Simulation summary

At the vdW-DF2 level, Ta3SnS6 (space group P63/mcm) shows an electronic density of states near the Fermi level (within about 0.4 eV) of 0.268 states/eV per atom.
According to HSE06+D3(BJ)-ATM, substitutional carbon on the nitrogen site (C_N) (next to 3 Al and 1 Ga) in InGa3Al2N6 (space group Cm, no. 8) (substituted fraction x = 1/18) has a theoretical widest gap in the density of states around EF of 1.357 eV, a theoretical electronic gap between occupied and empty levels of 0.813 eV, a net μ_spin per cell of 1 μ_B and a largest local magnetic moment (spin contribution) of 0.368 μ_B.
According to r²SCAN, a neutral vacant silicon site (Va_Si) in LiNbO3-type magnesium metasilicate (40 atoms per supercell) has an average outward breathing displacement of the defect's nearest neighbours of 0.206 angstrom and a largest atomic shift in the host crystal of 0.284 angstrom.
When Ni0.5Pt0.5 (alloy, Fm-3m) is measured, the ordered moment is 0.28 μB (for Ni, magnetic diffuse neutron scattering). At the DFT-LDA level, NiPt (space group R-3m, no. 166) shows an electronic density of states near the Fermi level (within about 0.2 eV) of 1.591 states/eV per atom, a mean carrier speed at the Fermi energy of 3.194 10⁵ m/s, a degree of spin polarisation around EF of -61.51 % and a largest local magnetic moment (spin contribution) of 0.736 μ_B.
According to optB88-vdW, substitutional phosphorus on the sulfur site (P_S) (site 1 of 3) in NbMoS3Se (space group P3m1, no. 156) (substituted fraction x = 1/12) (remark: doubtful: the cells may differ in a second way, such as a distortion that only some of them made, so their differences needn't come from the stated change) has an electronic density of states near the Fermi level (within about 0.4 eV) of 0.435 states/eV per atom.
In the lab, GaP (F-43m) shows a bulk modulus of 88.7 GPa. At the GGA-PBEsol level, gallium(III) phosphide shows an incompressibility of 85 GPa.
At the GGA-PBEsol level, a (10-10)-oriented lutetium trifluoride surface (space group P-3m1, no. 164) (9.9 Å thick film) (remark: doubtful) shows an E_surf of 0.42 J/m^2.
At the HSE06@PBE level, a (101)-oriented BaSrCl4 surface (space group P4/mmm, no. 123) (16.3 Å thick film) shows a theoretical Eg (direct) of 6.523 eV.
At the DFT-LDA level, a (010)-oriented B27 titanium monosilicide surface (5.5 Å thick film) shows a work function φ of 4.10 eV.
At the GGA-PBEsol level, a (11-20)-oriented LGSe surface (space group R3m, no. 160) (8.1 Å thick film) (remark: doubtful: it includes the strain energy of another functional's geometry) shows an E_surf of 0.26 J/m^2.
According to GGA-PBEsol, Sr2NbTiO6 (space group P4/mmm, no. 123) has a volume of 12.4 Å³/atom.
Measurements on In2O3 (R-3c) find a formation enthalpy of -925.92 kJ/mol, or -1.9193 eV/atom (α, 298 K). At the r²SCAN level, corundum-type indium(III) oxide (space group R-3c, no. 167) (remark: doubtful: it includes the strain energy of another functional's geometry) shows a formation energy of -1.86 eV/atom.
In experiments on bulk K (bcc, Im-3m), the band gap is 0 eV (a metal, no gap). At the r²SCAN level, a (001)-oriented potassium metal surface (space group Im-3m, no. 229) (7.8 Å thick film) shows a theoretical E_gap of 0.00 eV.
According to MACE-MPA-0 (machine-learned potential), a (11-20)-oriented Al2CS surface (space group R3m, no. 160) (3.4 Å thick film) has an E_surf of 0.82 J/m^2.
According to RPBE, Al3As2P (space group Cmc21) has a one-third of the trace of the high-frequency dielectric tensor of 8.838.
According to GGA-PBEsol, a (11-20)-oriented yttrium orthoaluminate surface (space group R-3c, no. 167) (5.3 Å thick film) has a CBM depth below vacuum of 2.35 eV.
According to GGA-PBE, the (100) surface of rutile VO2 (space group P42/mnm) (9.2 Å film) has an electronic density of states near the Fermi level (within about 0.2 eV) of 0.409 states/eV per atom, a degree of spin polarisation around EF of 97.91 % and a largest local magnetic moment (spin contribution) of 1.002 μ_B.
In the lab, SnTe (rock salt, Fm-3m) shows a density of 6383 kg/m³ (300 K). At the rev-vdW-DF2 level, tin(II) telluride (space group R-3m, no. 166) shows an a-axis lattice constant of 4.350 angstrom, a c of 24.64 angstrom, a mass per unit volume of 6.080 g/cm3, a mean nearest-neighbour (NN) spacing of 2.965 angstrom and an average spacing between neighboring layers of 8.212 angstrom.
At the PET-OMat-S (machine-learned potential) level, ε-iron monosilicide shows a volume of 11.0 Å³/atom.
As measured, WSSe (P3m1) has an optical gap of 1.84 eV (film, 1 layer, photoluminescence band centre). According to GGA-PBE, a sheet of 2H-WSSe (space group P63mc) (2 layers) has a theoretical E_gap of 1.01 eV.
According to GGA-PBE, Ti4CoIrNi2Si4 (space group Pm, no. 6) has an electronic density of states near the Fermi level (within about 0.4 eV) of 0.705 states/eV per atom and an excess enthalpy over a mechanical mixture of P21/m Ti2IrNiSi2 and P21/m Ti2CoNiSi2 of 1.476 meV per atom.
According to GGA-PBE, Ga substituting for Si in LaNi2SnSi (space group I4mm) (1 in 5) has a substitution energy of 0.38 eV.
At the GGA-PBE level, a (110)-oriented Li2CuGe surface (space group F-43m, no. 216) (4.2 Å thick film) shows an electronic density of states near the Fermi level (within about 0.2 eV) of 0.295 states/eV per atom.
According to GGA-PBEsol, a (11-20)-oriented In3As2Sb surface (space group P3m1, no. 156) (4.4 Å thick film) has a CBM depth below vacuum of 3.68 eV.
At the GGA-PBEsol level, a (100)-oriented Ga4AlAs5 surface (space group Imm2, no. 44) (6.0 Å thick film) shows a CBM depth below vacuum of 4.91 eV.
At the GGA-PBE level, a (110)-oriented PtNiGeSi surface (space group P4mm, no. 99) (9.4 Å thick film) shows a work function φ of 4.67 eV.
At the r²SCAN level, a neutral vacant silicon site (Va_Si) in SrCaSi (space group Pnma, no. 62) (24 atoms per supercell) shows an average outward breathing displacement of the defect's nearest neighbours of 0.056 angstrom and a largest atomic shift in the host crystal of 0.164 angstrom.
At the GGA-PBE level, substitutional oxygen on the nitrogen site (O_N) (site 3 of 3) in Zr6CN3 (space group R3, no. 146) (substituted fraction x = 1/9) shows an electronic density of states near the Fermi level (within about 0.4 eV) of 0.518 states/eV per atom.
At the GGA-PBE level, the (11-20) surface of InAlPSb (space group R3m) (4.3 Å film) shows a CBM depth below vacuum of 3.64 eV.
According to r²SCAN, beta-AlNi has an electronic density of states near the Fermi level (within about 0.2 eV) of 0.415 states/eV per atom and a mean carrier speed at the Fermi energy of 7.383 10⁵ m/s.
According to GGA-PBEsol, a (10-10)-oriented NaSnSb surface (space group P63mc, no. 186) (7.5 Å thick film) has an E_surf of 0.54 J/m^2.
In experiments on Fe0.4Ni0.6 (alloy, Fm-3m), the saturation moment per atom is 1.5 μB (magnetisation). According to GGA-PBEsol, Fe2Ni3 (space group Immm) has a net magnetic moment μ of 1.45 μB/atom.